At the DFT-r2SCAN level, Mo3RuCN (C2) shows a cell parameter a of 5.895 Å, a lattice constant b of 8.267 Å, a c-axis length of 4.161 Å, a ρ of 9.586 g/cm^3, a mean distance to the closest neighbouring atom of 2.092 Å and an average distance between Mo and its 3 nearest neighbours of 2.100 Å. At the DFT-PBEsol level, BiSO3F (No. 11) shows a cell parameter a of 4.553 Å, a lattice constant b of 7.099 Å, a c-axis length of 6.504 Å, a ρ of 4.893 g/cm^3, a mean distance to the closest neighbouring atom of 1.769 Å and a β angle of the conventional unit cell of 95.92 deg. At the DFT-r2SCAN level, SrIr2Si2 (I4/mmm) shows a cell parameter a of 4.128 Å, a c-axis length of 10.48 Å, a ρ of 9.821 g/cm^3 and a mean distance to the closest neighbouring atom of 2.564 Å. According to DFT-r2SCAN, zincite (zinc(II) oxide) has a cell parameter a of 3.239 Å, a c-axis length of 5.231 Å, a ρ of 5.688 g/cm^3, a mean distance to the closest neighbouring atom of 1.975 Å, a distance from zinc to the closest atom in its first coordination shell of 1.975 Å and a distance from zinc to the furthest atom in its first coordination sphere of 1.980 Å. Experimentally, it has a = 3.249 Å and a density of 5.675 g/cm³ (wurtzite, 298 K, X-ray). According to DFT-r2SCAN, BaGa2SiSe6 (P1) has a cell parameter a of 6.471 Å, a lattice constant b of 6.572 Å, a c-axis length of 6.723 Å, a ρ of 4.802 g/cm^3, a mean distance to the closest neighbouring atom of 2.440 Å and an average distance between Ga and its 4 nearest neighbours of 2.413 Å. Experimentally, BaGa2SiSe6 (trigonal, R3) has a density of 4.984 g/cm³ (calculated from X-ray cell). At the DFT-r2SCAN level, Sr2OI2 (No. 72) (+2% biaxial strain parallel to (100)) shows a cell parameter a of 7.318 Å, a lattice constant b of 13.35 Å, a c-axis length of 6.640 Å, a ρ of 4.556 g/cm^3, a mean distance to the closest neighbouring atom of 2.819 Å and a distance from oxygen to the closest atom in its first coordination shell of 2.390 Å. When Sr2OI2 (Ibam) is measured, a = 7.452, b = 12.983, c = 6.492 Å (re-indexing of a published X-ray powder pattern, on the paper's own axes). At the DFT-r2SCAN level, IrCrZr2 (No. 65) shows a cell parameter a of 4.635 Å, a lattice constant b of 4.637 Å, a c-axis length of 6.555 Å, a ρ of 10.06 g/cm^3, a mean distance to the closest neighbouring atom of 2.837 Å and an average distance between Ir and its 14 nearest neighbours of 3.028 Å. According to DFT-r2SCAN, LaAsO4 (I41/a) (at 1.5 GPa) has a cell parameter a of 5.174 Å, a c-axis length of 11.83 Å, a ρ of 5.829 g/cm^3 and a mean distance to the closest neighbouring atom of 1.828 Å. In the lab, LaAsO4 (I41/a) at ambient pressure shows a = 5.169 Å (X-ray diffraction). At the DFT-r2SCAN level, AlGa3N4 (No. 121) (uniaxial [001] strain of -3%) shows a cell parameter a of 4.521 Å, a c-axis length of 8.668 Å, a ρ of 5.478 g/cm^3, a mean distance to the closest neighbouring atom of 1.907 Å, a distance from aluminum to the closest atom in its first coordination shell of 1.882 Å and a distance from aluminum to the furthest atom in its first coordination sphere of 1.882 Å. At the DFT-r2SCAN level, D023 InPd3 shows a cell parameter a of 4.086 Å, a c-axis length of 15.30 Å, a ρ of 11.28 g/cm^3 and a mean distance to the closest neighbouring atom of 2.794 Å. According to r2SCAN+D3(BJ), H2InI5 (No. 1) has a cell parameter a of 5.924 Å, a lattice constant b of 7.493 Å, a c-axis length of 7.613 Å, a ρ of 4.297 g/cm^3, a mean distance to the closest neighbouring atom of 2.119 Å and a mean shortest distance from I to any other atom of 2.165 Å. According to DFT-r2SCAN, HP3-silicon(IV) sulfide (-1.6% biaxial strain parallel to (110)) has a cell parameter a of 5.541 Å, a c-axis length of 8.555 Å, a ρ of 2.333 g/cm^3, a mean distance to the closest neighbouring atom of 2.131 Å, a distance from sulfur to the closest atom in its first coordination shell of 2.131 Å and a distance from sulfur to the furthest atom in its first coordination sphere of 2.134 Å. In the lab, unstrained SiS2 (I-42d) shows a = 5.42, c = 8.718 Å (diffraction). In the lab, unstrained SiS2 (Ibam) shows a density of 2020 kg/m³ (298 K). According to DFT-r2SCAN, Ca4TaNbN6 (C2) has a cell parameter a of 10.33 Å, a lattice constant b of 6.730 Å, a c-axis length of 5.933 Å, a ρ of 4.673 g/cm^3, a mean distance to the closest neighbouring atom of 2.102 Å and a β angle of the conventional unit cell of 116.8 deg. According to DFT-r2SCAN, HgW8 (No. 139) has a cell parameter a of 9.629 Å, a c-axis length of 3.179 Å, a ρ of 18.83 g/cm^3, a mean distance to the closest neighbouring atom of 2.705 Å, a distance from tungsten to the closest atom in its first coordination shell of 2.613 Å and a distance from tungsten to the furthest atom in its first coordination sphere of 3.348 Å. According to DFT-r2SCAN, Y2Fe4Si3Ge (Amm2) has a cell parameter a of 5.611 Å, a lattice constant b of 5.609 Å, a c-axis length of 9.526 Å, a ρ of 6.183 g/cm^3, a mean distance to the closest neighbouring atom of 2.410 Å and a distance from silicon to the closest atom in its first coordination shell of 2.234 Å. At the DFT-r2SCAN level, Ir2CoScB2 (No. 66) (-2% biaxial strain parallel to (010)) shows a cell parameter a of 5.080 Å, a lattice constant b of 9.403 Å, a c-axis length of 5.894 Å, a ρ of 12.03 g/cm^3, a mean distance to the closest neighbouring atom of 2.242 Å and a distance from scandium to the closest atom in its first coordination shell of 2.937 Å. According to DFT-r2SCAN, zircon-type LuPO4 (I41/amd) has a cell parameter a of 6.796 Å, a c-axis length of 5.955 Å, a ρ of 6.519 g/cm^3, a mean distance to the closest neighbouring atom of 1.660 Å, a distance from lutetium to the closest atom in its first coordination shell of 2.259 Å and a distance from lutetium to the furthest atom in its first coordination sphere of 2.343 Å. When it is measured, a = 6.79, c = 5.956 Å (zircon, 298 K, powder XRD Rietveld) and the density is 6.53 g/cm³. At the DFT-r2SCAN level, LiTa2 (No. 11) (external pressure of 5 GPa) shows a cell parameter a of 2.663 Å, a lattice constant b of 4.704 Å, a c-axis length of 8.036 Å, a ρ of 12.17 g/cm^3, a mean distance to the closest neighbouring atom of 2.663 Å and a distance from lithium to the closest atom in its first coordination shell of 2.663 Å. At the DFT-HSE06 level, ScAlWO6 (P-31c) shows a cell parameter a of 5.042 Å, a c-axis length of 8.492 Å, a ρ of 6.250 g/cm^3, a mean distance to the closest neighbouring atom of 1.936 Å and an average distance between Al and its 6 nearest neighbours of 1.964 Å. According to DFT-r2SCAN, KCaBiI6 (P312) has a cell parameter a of 7.982 Å, a c-axis length of 7.646 Å, a ρ of 4.132 g/cm^3 and a mean distance to the closest neighbouring atom of 3.153 Å. At the DFT-r2SCAN level, ZnMg3O4 (No. 156) (+1.5% biaxial strain parallel to (0001)) shows a cell parameter a of 3.288 Å, a c-axis length of 10.28 Å, a ρ of 3.489 g/cm^3, a mean distance to the closest neighbouring atom of 1.980 Å, a distance from oxygen to the closest atom in its first coordination shell of 1.971 Å and a distance from oxygen to the furthest atom in its first coordination sphere of 1.996 Å. According to DFT-r2SCAN, HfZrCN (P4/mmm) has a cell parameter a of 3.263 Å, a c-axis length of 4.605 Å, a ρ of 10.02 g/cm^3 and a mean distance to the closest neighbouring atom of 2.302 Å. At the DFT-r2SCAN level, InScY2N4 (No. 123) (-0.5% biaxial strain parallel to (001)) shows a cell parameter a of 4.744 Å, a c-axis length of 4.759 Å, a ρ of 6.101 g/cm^3, a mean distance to the closest neighbouring atom of 2.372 Å, a distance from yttrium to the closest atom in its first coordination shell of 2.372 Å and a distance from yttrium to the furthest atom in its first coordination sphere of 2.380 Å. According to DFT-r2SCAN, Heusler Co2MnGe (external pressure of 2.5 GPa) has a cell parameter a of 5.663 Å, a ρ of 8.974 g/cm^3, a mean distance to the closest neighbouring atom of 2.452 Å, a distance from germanium to the closest atom in its first coordination shell of 2.452 Å, a distance from germanium to the furthest atom in its first coordination sphere of 2.452 Å and a relative volume change of -1.141 %. Experimentally, Co2MnGe (L21, Fm-3m) at ambient pressure has a = 5.743 Å (298 K). According to DFT-r2SCAN, Ga3AlP2Sb2 (P3m1) (-2% uniaxial strain along [11-20]) has a cell parameter a of 4.089 Å, a c-axis length of 13.59 Å, a ρ of 4.634 g/cm^3, a mean distance to the closest neighbouring atom of 2.439 Å, a distance from antimony to the closest atom in its first coordination shell of 2.561 Å and a distance from antimony to the furthest atom in its first coordination sphere of 2.651 Å. According to DFT-r2SCAN, PtPdF6 (No. 148) (remark: doubtful: two programs disagree under PBEsol) has a cell parameter a of 5.034 Å. When PtPdF6 (R-3) is measured, a = 5.04, c = 14.18 Å (LiSbF6 type). At the DFT-r2SCAN level, Cd2YAsO6 (No. 146) shows a cell parameter a of 5.476 Å, a c-axis length of 13.97 Å, a ρ of 6.654 g/cm^3 and a mean distance to the closest neighbouring atom of 1.956 Å. According to DFT-r2SCAN, Zn2Mg3O5 (No. 12) has a cell parameter a of 9.927 Å, a lattice constant b of 2.993 Å, a c-axis length of 7.323 Å, a ρ of 4.976 g/cm^3, a mean distance to the closest neighbouring atom of 2.105 Å and a β angle of the conventional unit cell of 119.5 deg. At the DFT-PBEsol level, Pb4SSe3 (R-3m) shows a cell parameter a of 4.279 Å, a c-axis length of 41.92 Å, a ρ of 8.228 g/cm^3 and a mean distance to the closest neighbouring atom of 3.016 Å. According to DFT-r2SCAN, Zr2Ta2SiGe (Imma) has a cell parameter a of 5.431 Å, a lattice constant b of 5.432 Å, a c-axis length of 14.95 Å, a ρ of 9.712 g/cm^3, a mean distance to the closest neighbouring atom of 2.750 Å and a distance from zirconium to the closest atom in its first coordination shell of 2.810 Å. According to DFT-r2SCAN, InKO2 (No. 194) has a cell parameter a of 3.305 Å, a c-axis length of 12.23 Å, a ρ of 5.337 g/cm^3 and a mean distance to the closest neighbouring atom of 2.343 Å. At the DFT-r2SCAN level, TlCsTe (No. 156) shows a cell parameter a of 5.095 Å, a c-axis length of 6.165 Å, a ρ of 5.569 g/cm^3, a mean distance to the closest neighbouring atom of 3.407 Å and an average distance between Tl and its 3 nearest neighbours of 3.221 Å.